crystal; space group; system; functional; result; observed
strontium diiodide; Pnma, orthorhombic; -; PET-MAD-S 1.6 (machine-learned potential); volume 43.3 Å³/atom; volume 42.38 Å³/atom (diffraction)
Ge3Si3N8; Pm, monoclinic; (001) plane strained biaxially by -1%; HSE06@PBE; computed band gap 4.56 eV; -